Computed values

With DFT (r2SCAN), we obtain for Ta (Pm-3n) a volumetric mass density of 16.19 g/cm³, a mean nearest-neighbour distance of 2.726 Å, a cell parameter a of 5.295 Å and an average distance between Ta and its 12 nearest neighbours of 3.027 Å. In the lab, it shows a = 5.295 Å (A15 (beta-W type), 293 K, powder X-ray diffraction). In the lab, Ta (Im-3m) shows a density of 16.654 g/cm³ (at STP).

With DFT (r2SCAN), we obtain for Sc3AlTe6 (R-3) a volumetric mass density of 5.271 g/cm³, a mean nearest-neighbour distance of 2.847 Å, a cell parameter a of 7.145 Å, a c lattice constant of 19.82 Å, an average distance between Sc and its 6 nearest neighbours of 2.931 Å and an average distance between Al and its 6 nearest neighbours of 2.815 Å.

Calculations on BaSrNi2Zn2Ge4 (C222) with DFT-PBEsol yield a volumetric mass density of 6.729 g/cm³, a mean nearest-neighbour distance of 2.628 Å, a cell parameter a of 5.981 Å, a lattice parameter b of 10.49 Å, a c lattice constant of 6.004 Å and an average distance between Sr and its 16 nearest neighbours of 3.321 Å.

Calculations on K2LiRhH6 (Fm-3m) with DFT-PBEsol yield a volumetric mass density of 2.776 g/cm³, a mean nearest-neighbour distance of 1.945 Å, a cell parameter a of 7.744 Å and an average distance between K and its 12 nearest neighbours of 2.750 Å.

With DFT (r2SCAN), we obtain for LuScMn2Fe2C4 (C2) a volumetric mass density of 7.624 g/cm³, a mean nearest-neighbour distance of 1.981 Å, a cell parameter a of 6.076 Å, a lattice parameter b of 8.663 Å, a c lattice constant of 5.047 Å and a β (conventional cell) of 126.6 degrees.

Calculations on Lu2Cu2Co2AsP3 (C2) with DFT (r2SCAN) yield a volumetric mass density of 8.905 g/cm³, a mean nearest-neighbour distance of 2.393 Å, a cell parameter a of 5.417 Å, a lattice parameter b of 9.604 Å, a c lattice constant of 5.468 Å and a β (conventional cell) of 90.51 degrees.

Calculations on CsLi3Ta2Nb2S12 (C2/m) with hybrid DFT (HSE06) yield a volumetric mass density of 4.579 g/cm³, a mean nearest-neighbour distance of 2.486 Å, a cell parameter a of 13.06 Å, a lattice parameter b of 9.235 Å, a c lattice constant of 9.236 Å and a β (conventional cell) of 135.0 degrees.

Calculations on Hf8AlGa3S2 (P1) with DFT (r2SCAN) yield a volumetric mass density of 10.97 g/cm³, a mean nearest-neighbour distance of 2.483 Å, a cell parameter a of 5.785 Å, a lattice parameter b of 6.803 Å, a c lattice constant of 7.404 Å and a ⟨dNN⟩ for Ga of 2.478 Å.